Task: estimate the r²SCAN+D3(BJ) result for Al1 Cl6 Y1 [C2, monoclinic] (+2% biaxial strain in the (001) plane, other dimensions held).
Answer: ΔE vs. the undeformed cell 3.365 meV/atom and mean in-plane stress σ∥ (positive = tensile) 1.256 GPa

Task: estimate the DFT-HSE06 result for Cd1 In1 S1 Sb1 [R3m, rhombohedral].
Answer: calculated band-gap energy 0.27 eV

Task: estimate the B3PW91 result for CsBe4As3 [P4/mmm] (+3% uniaxial strain along [001]).
Answer: calculated band-gap energy 1.50 eV

Task: estimate the rVV10 result for C12H6N2O2S2 [P21/c, monoclinic] (at 2 GPa) (remark: doubtful: the cell isn't fully relaxed).
Answer: hole effective mass mh* harmonically averaged over directions 4.674 m_e

Task: estimate the SCAN+rVV10 result for O3 Sr2 Y1 [P-3m1, trigonal] (P3m1 order with 33% unlike pairs).
Answer: DOS near EF (about ±0.4 eV) 0.226 states/eV per atom

Task: estimate the WC result for L12 titanium trialuminide (+1.5% biaxial strain in the (001) plane).
Answer: 589 nm reflectivity 52.15 %, real refractive index (589 nm) 3.224, extinction coefficient at 589 nm 3.018, real refractive index (193 nm) 0.635 and extinction coefficient at 193 nm 3.010

Task: estimate the DFT-HSE06 result for PbAl2S4 [I422].
Answer: crystal density 3.979 g/cc, mean distance to the closest neighbouring atom 2.384 Å, a 7.427 Å, c lattice constant 5.893 Å and average distance from the Pb site to its 8 nearest neighbors 3.147 Å
Measurements on PbAl2S4 (tetragonal) find a density of 4.17 g/cm³ (directly measured, not X-ray).

Q: What does DFT-r2SCAN give for Co1 Ge1 Hf1 [Pnma, orthorhombic] (+2.4% biaxial strain in the (001) plane)?
A: The mean in-plane stress σ∥ (positive = tensile) is 5.923 GPa.

Q: What does DFT-PBEsol give for Ge2 Np1 Rh2 [I4/mmm, tetragonal] (+1.5% biaxial strain in the (110) plane, other dimensions held)?
A: The magnetic moment is 0.85 μB/atom.

Task: estimate the PET-OMat-S (machine-learned potential) result for ordered GaTe0.5S0.5 [P4/mmm, tetragonal].
Answer: volume 22.6 A^3/atom

Q: What does BEEF-vdW give for TlSe-type indium monotelluride?
A: The volume is 35.3 A^3/atom.
In the lab, InTe (Fm-3m) shows a volume of 29.22 Å³/atom (diffraction).

Task: estimate the DFT-PBEsol result for LaPt2Ga2 [P4/nmm] (remark: doubtful: the cell is unstable against strain in DFT).
Answer: c11 146.2 GPa, c12 97.23 GPa, c13 130.8 GPa, c33 166.6 GPa and c44 46.82 GPa

Task: estimate the DFT-r2SCAN result for Cu1 Ir4 Ni1 W2 [P4/nmm, tetragonal] (+3% biaxial strain in the (001) plane).
Answer: strain perpendicular to the (001) plane -3.337 %

Q: What does r²SCAN+rVV10 give for C4Br2F6Te [C2/c] (at 4.5 GPa)?
A: The electron effective mass is 2.44 m_e.

Task: estimate the PET-OMat-S (machine-learned potential) result for Fe5 Hf1 [F-43m, cubic].
Answer: Hill-averaged shear modulus GH 69.04 GPa, Hill-averaged Young's modulus 181.0 GPa, c11 240.2 GPa, c12 119.3 GPa, c44 75.48 GPa and Poisson's ratio (Voigt–Reuss–Hill average) 0.311

Q: What does r²SCAN+D3(BJ) give for C8H12N4 [P-1, triclinic]?
A: The lowest optical-branch frequency at the BZ center (negative for an imaginary mode) is 65.70 1/cm.